First-principles data

[PET-OMat-S (machine-learned potential)] TiNbSb (P4/nmm): minimum optical phonon frequency ω_min at the Γ point (imaginary modes negative) = 96.10 cm⁻¹
[TASK] Cu3AgTiTe4 (No. 23), biaxial ε∥ = -2.4%, (001) plane: calculated energy gap = 1.16 eV
[SevenNet-0 (machine-learned potential)] Pd4NiCoSn2 (No. 47): volume per atom = 15.4 Å3/atom
[HSE06] Ti6O (P-31m), -1% uniaxial strain along [0001]: calculated energy gap = 0.00 eV
[r²SCAN] IrRh3Ni12 (No. 44): net spin moment = 0.87 μB per atom
[HSE06] Rh7Au (No. 225): E_form = 0.14 eV atom⁻¹
[HSE06] α-TeO2, -1% uniaxial deformation along [001]: calculated smallest direct gap = 4.211 eV [observed: unstrained TeO2 (alpha-TeO2 (paratellurite), P41212): smallest direct gap 3.79 eV (powder, diffuse reflectance spectroscopy)]
[rev-vdW-DF2] HfSnS4 (No. 12), biaxial ε∥ = +3%, (100) plane: DOS within ~0.2 eV of EF = 0.138 states/eV per atom, strain-induced change in total energy = 16.30 meV atom⁻¹, half-trace of the in-plane stress tensor (compression negative) = 3.743 GPa
[AM05] Sr2Te3 (No. 2): E_form = -1.27 eV atom⁻¹
[r²SCAN] Ru2CoPt4Cu (No. 123), biaxial ε∥ = -1.5%, (001) plane: DOS within ~0.2 eV of EF = 0.888 states/eV per atom, spin polarization around the Fermi energy = -20.68 %, largest single-site spin moment (m_max) = 2.267 μB
[r2SCAN+D3(BJ)] TaSe5 (No. 63): volume per atom = 24.7 Å3/atom
[MACE-MPA-0 (machine-learned potential)] WPd5Te (No. 123): modulus of rigidity (Hill average) = 49.67 GPa, aggregate Young's modulus Y (VRH) = 132.0 GPa, c11 = 184.6 GPa, c12 = 105.9 GPa, c13 = 102.1 GPa, c33 = 167.0 GPa
[r²SCAN] TiNb5Si3 (No. 146): DOS within ~0.2 eV of EF = 0.454 states/eV per atom
[SCAN] Pd2Pt2Al (No. 139) (remark: doubtful: it includes the strain energy of another functional's geometry): E_form = -0.51 eV atom⁻¹
[optB88-vdW] IrAlF6 (No. 148) (remark: doubtful: it includes the strain energy of another functional's geometry): E_form = -2.57 eV atom⁻¹
[r²SCAN] Sc3In3TiSe8 (R-3m): c44 = 23.61 GPa, νH = 0.217, polycrystalline P-wave velocity = 3.830 km s⁻¹, shear sound speed (polycrystalline) = 2.302 km s⁻¹, elastic Debye temperature θD = 255.9 K
[PBEsol+DMFT] MnPd5As (No. 123), biaxial ε∥ = -3%, (001) plane (remark: not the ground state): maximum long-time d-shell magnetic moment in the paramagnetic phase = 4.160 μB, maximum short-time (τ = 0) d-shell moment = 4.232 μB
[HSE06] Y6IrO12 (No. 148), ε = +4.5% along [0001], all other strain components zero: calculated energy gap = 2.12 eV
[r²SCAN] Ruddlesden-Popper Sr2SnO4 (No. 139): calculated energy gap = 3.53 eV [observed: Sr2SnO4 (Cmce): optical gap 4.6 eV (roughly, at an unstated temperature, by optical absorption)]
[SCAN+rVV10] Y2Sc2InN5 (C2/m): direction-averaged hole mass mh (harmonic mean) = 0.515 m_e, optical transition energy (median) = 5.535 eV
[PBEsol+SOC] TiCo4Al3 (No. 139): calculated energy gap = 0.00 eV
[vdW-DF-cx] ZrTeS4 (P2/m) (remark: doubtful): average electron effective mass = 0.47 m_e
[r2SCAN+D3(BJ)] C2H4N2S2 (No. 14), external pressure of 4 GPa: volume per atom = 10.2 Å3/atom
[PBEsol] BaMoPO6 (No. 149): volume per atom = 13.5 Å3/atom
[WC] RuFe2ZnC (No. 123), +1.2% uniaxial deformation along [001]: volume per atom = 11.3 Å3/atom
[PBEsol+SOC] La2As (I4/mmm): DOS within ~0.2 eV of EF = 1.322 states/eV per atom
[LAK] C2H4N2O2 (No. 14), external pressure of 3 GPa: average electron effective mass = 1.08 m_e
[EAM (force field)] Co2Pt2PdNi (No. 99): volume per atom = 12.9 Å3/atom
[DD-RSH-CAM] CO2 (Pnma), at 2 GPa: calculated smallest direct gap = 12.31 eV
[optB88-vdW] B5H9 (No. 107): average electron effective mass = 0.98 m_e
[HSE06] Sc2PtPdGa2 (No. 187): calculated energy gap = 0.00 eV
[vdW-DF-cx] ScOI (No. 59): volume per atom = 22.8 Å3/atom